According to MACE-MPA-0 (machine-learned potential), Ag3Fe (Fm-3m) has an E<sub>f</sub> of 0.4 eV per atom.
At the PBEsol level, ordered Ga<sub>0.5</sub>Al<sub>0.5</sub>P<sub>0.5</sub>As<sub>0.5</sub> (No. 156) (-1% isotropic strain within the (0001) plane) (remark: doubtful) shows an ε(0) of 12.
At the rev-vdW-DF2 level, PbGeAs2 (R3m) shows an E<sub>f</sub> of 0.1 eV per atom.
At the HSE06 level, ordered In<sub>3.5</sub>Al<sub>0.5</sub>N<sub>3</sub>Sb (No. 6) shows a theoretical bandgap energy of 0.0 eV.
According to LDA, an isolated sheet of vanadium trichloride (biaxial in-plane strain ε = +2.4%) has a work function of 6.0 eV.
In the lab, ZnSe2 (Pa-3) shows a = 6.29 Å (pyrite, synthesized under high pressure). At the PBEsol level, pyrite-type zinc diselenide shows a mass per unit volume of 6.097 g/cm³, an average distance from each atom to its closest neighbor of 2.460 Å, a length of lattice vector a of 6.243 Å and a mean distance between the zinc site and the 6 closest atoms of 2.621 Å.
At the PET-OMat-S (machine-learned potential) level, La2AuCoSb4 (P-4m2) (+1.5% biaxial strain in the (001) plane, other dimensions held) shows a strain energy of 5.154 meV per atom and a mean in-plane stress σ<sub>∥</sub> (positive = tensile) of 2.050 GPa.
In experiments on SiC (P63mc), the hole mass is 1 m_e (4H, 300 K). According to revPBE, 4H-carborundum (No. 186) has an orientationally averaged effective hole mass (harmonic average) of 0.620 m₀.
At the PBE0@PBE level, SrAl2HfO6 (Imm2) (+1.6% biaxial strain in the (001) plane) shows a theoretical bandgap energy of 6.7 eV.
According to PBEsol, InCu3O2 (R-3m) (at 7.5 GPa) has a volume of 14 Å³/atom.
According to r2SCAN+rVV10, ordered Sn<sub>0.1</sub>Si<sub>0.9</sub> (No. 160) (remark: doubtful: it includes the strain energy of another functional's geometry) has an E<sub>f</sub> of 0.1 eV per atom.
According to rSCAN, PtVSi (P63/mmc) (+1.5% biaxial strain in the (0001) plane) has a magnetic moment per atom of 0.8 μ_B/atom.
According to HSEsol, YSc2N3 (Immm) (+0.5% uniaxial strain along [100]) has a theoretical bandgap energy of 0.8 eV.
At the PBEsol level, the lithium gallium molybdenum oxide LiGaMo<sub>2</sub>O<sub>8</sub> (No. 2) (-1.2% isotropic strain within the (010) plane) shows an electron effective mass of 3.73 m₀.
In the lab, unstrained Ba2SmCu3O7 (Pmmm) shows a volume of 13.57 Å³/atom (diffraction). According to PBEsol, orthorhombic Sm123 (+1.2% isotropic strain within the (001) plane) has a volume of 13 Å³/atom.
According to PBE+U, the cesium iron oxide Cs<sub>5</sub>Fe<sub>3</sub>O<sub>6</sub> (No. 122) has a magnetic moment per atom of 0.2 μ_B/atom.